{"formula": "Hf3Pt2S7Se3", "sg": "P3m1", "xc": "PET-MAD-S 1.6+D3(BJ) (machine-learned potential)", "bulk modulus B_0 [GPa]": 41}
{"formula": "Sc5Sb4Se", "sg": "I4/m", "xc": "r2SCAN", "bulk modulus B_0 [GPa]": 73}
{"formula": "NiCu2Co2", "sg": "P-1", "case": "ordering with P-1 symmetry, 61% of pairs unlike", "xc": "MACE-MPA-0 (machine-learned potential)", "bulk modulus B_0 [GPa]": 173}
{"formula": "WCrIr6", "sg": "P4/mmm", "xc": "MACE-MPA-0 (machine-learned potential)", "bulk modulus B_0 [GPa]": 353}
{"formula": "Li3SbO4", "sg": "I4/mmm", "xc": "SevenNet-0 (machine-learned potential)", "bulk modulus B_0 [GPa]": 77}
{"formula": "Co2GaGe", "sg": "Fm-3m", "case": "on the lattice of Co2AlGe", "xc": "r2SCAN", "bulk modulus B_0 [GPa]": 206}
{"formula": "In4Al3As4Bi3", "sg": "R3m", "xc": "PET-OMAD-S (machine-learned potential)", "bulk modulus B_0 [GPa]": 47}
{"formula": "NaNi2Ga", "sg": "P63/mmc", "xc": "PBEsol", "bulk modulus B_0 [GPa]": 47}
{"formula": "Al4C2SSe", "sg": "I-4", "xc": "PET-OMat-S+D3(BJ) (machine-learned potential)", "bulk modulus B_0 [GPa]": 112}
{"formula": "Ti8MgPdZn2", "sg": "I4/mmm", "xc": "PBEsol", "bulk modulus B_0 [GPa]": 117}
{"formula": "Sn4Cd4PNAs6", "sg": "P1", "xc": "SevenNet-0+D3(BJ) (machine-learned potential)", "bulk modulus B_0 [GPa]": 54}
{"formula": "PdNa2Br6", "sg": "R-3", "xc": "rev-vdW-DF2", "bulk modulus B_0 [GPa]": 18}
{"formula": "Ga2IrBa", "sg": "R-3m", "xc": "SevenNet-0 (machine-learned potential)", "bulk modulus B_0 [GPa]": 62}
{"formula": "OsP4", "sg": "C2221", "xc": "PBEsol", "bulk modulus B_0 [GPa]": 175}
{"formula": "CO2-III", "xc": "HSE06+D3", "bulk modulus B_0 [GPa]": 6, "experiment": "CO2 (Pa-3): bulk modulus = 8 GPa (from measured speeds of sound)"}
{"formula": "PbHg4S3Se2", "sg": "I4mm", "xc": "PET-OMAD-S (machine-learned potential)", "bulk modulus B_0 [GPa]": 62}